DFT results

At the r2SCAN+rVV10 level, the vanadium nickel antimonide V4Ni5Sb5 [I-4] shows an average volume per atom of 17.5 Å^3/atom.
At the r²SCAN level, RbGeSi2As3 [Cmc21] shows an average volume per atom of 26.9 Å^3/atom.
According to DFT-LDA, EuIrGaSn intermetallic [C2/m] has an average volume per atom of 20.2 Å^3/atom.
At the r²SCAN level, the potassium lead oxide K3Pb4O6 [R3] shows an average volume per atom of 23.5 Å^3/atom.
According to r2SCAN+U, Ba2NiTcO6 [R-3m] has an average volume per atom of 13.5 Å^3/atom.
At the HSE level, the barium gold bismuth iodide Ba3AuBiI2 [P4/mmm] shows an average volume per atom of 49.4 Å^3/atom.
According to r²SCAN, the sodium lithium oxide Na7LiO4 [P-43m] has an average volume per atom of 13.2 Å^3/atom.
According to GGA-PBE, AlOBr [Pmmn] has an average volume per atom of 19.1 Å^3/atom.
At the r²SCAN level, K2NaIF2 [P4/mmm] shows an average volume per atom of 23.1 Å^3/atom.
At the GGA-PBE level, orthorhombic RuB2 shows an average volume per atom of 9.0 Å^3/atom. When it is measured, the volume is 8.97 Å³/atom (diffraction).
According to r2SCAN+rVV10, the barium telluride BaTe2 [I4/mcm] has an average volume per atom of 38.6 Å^3/atom.
At the r2SCAN+D4 level, (SCl2)(POCl3) [P-1] shows an average volume per atom of 25.6 Å^3/atom.
At the r2SCANh level, KNO [C2/m] shows an average volume per atom of 15.8 Å^3/atom.
According to r2SCAN+U, Ba2CrF6 [Cmce] has an average volume per atom of 15.7 Å^3/atom.
At the r²SCAN level, LiSO3F [P1] shows an average volume per atom of 16.7 Å^3/atom. Measurements on LiSO3F (C2/m) find a volume of 13.50 Å³/atom (diffraction).
At the GGA-PBE level, the rubidium magnesium antimonide RbMgSb [P4/nmm] shows an average volume per atom of 34.8 Å^3/atom.